Calculated properties

formula & space group & system & measured & theory & remark & result \\
\hline
MnP-type CrP & - & -4.5% isotropic strain within the (100) plane & unstrained CrP (Pnma): volume = 12.47 Å³/atom (diffraction) & PBE & - & volume 11.5 A^3/atom \\
zinc-blende SiC & - & - & density = 3.2 g/cm³ (cubic, 298 K), a = 4.359 Å (β (fcc)) & PBE & - & ρ 3.156 g cm⁻³; avg. NN distance rNN 1.899 Å; cell parameter a 4.386 Å; shortest Si nearest-neighbor distance 1.899 Å \\
Au2CuInSn4 & P2/m & +0.75% uniaxial strain along [100] & - & MACE-MPA-0 (machine-learned potential) & - & volume 24.4 A^3/atom \\
HfSiGe₂ & P4̄m2, tetragonal & - & - & LAK & - & enthalpy of formation 0.40 eV/atom \\
ScAlN2 & R-3m & - & - & PET-OMat-S (machine-learned potential) & - & volume 10.0 A^3/atom \\
TiO₂(B) & C2/m, monoclinic & +3.6% uniaxial strain parallel to [010] & unstrained TiO2 (anatase, I41/amd): smallest direct gap = 3.98 eV (experiment quoted from earlier work) & PBE & - & computed direct band gap 2.810 eV \\
MgZn2SeTe2 & Imm2 & -2.4% biaxial strain in the (001) plane & - & PBEsol & - & volume 27.0 A^3/atom \\
Cr3CAs & Cmcm & - & - & PBE & - & enthalpy of formation -0.09 eV/atom \\
TaRu3O8 & Cmmm & - & - & SCAN & doubtful: it includes the strain energy of another functional's geometry & enthalpy of formation -1.70 eV/atom \\
sodium cadmium antimonide (NaCdSb) & Pnma, orthorhombic & -1.2% isotropic strain within the (100) plane & - & r²SCAN & - & volume 26.5 A^3/atom \\
GeSc₂Te₄ & R3m, rhombohedral & - & - & rev-vdW-DF2 & doubtful: it includes the strain energy of another functional's geometry & enthalpy of formation -0.87 eV/atom \\
Se₃Cl₂ & P2₁/c, monoclinic & -1.2% uniaxial strain parallel to [100] & - & LDA & - & energy relative to the unstrained structure 0.423 meV atom⁻¹; stress along the uniaxial loading direction (positive for tension) -0.383 GPa \\
Nb2W2Mo & Cm & -3% biaxial strain in the (001) plane & - & PET-OMat-S (machine-learned potential) & - & energy relative to the unstrained structure 28.19 meV atom⁻¹; mean biaxial stress (tension positive) -9.264 GPa \\
titanium chromium nitride (Ti₃CrN) & Pm3̄m, cubic & under 1.5 GPa pressure & - & RPBE & - & magnetization M 0.31 μ_B/atom \\
Pt-Zn-Al-In compound Pt₃Zn₃AlIn & Amm2, orthorhombic & - & - & PBE & - & volume 15.8 A^3/atom \\
InBNSb & R3m, rhombohedral & +0.75% uniaxial strain parallel to [112̄0] & - & SevenNet-l3i5 (machine-learned potential) & - & volume 18.5 A^3/atom \\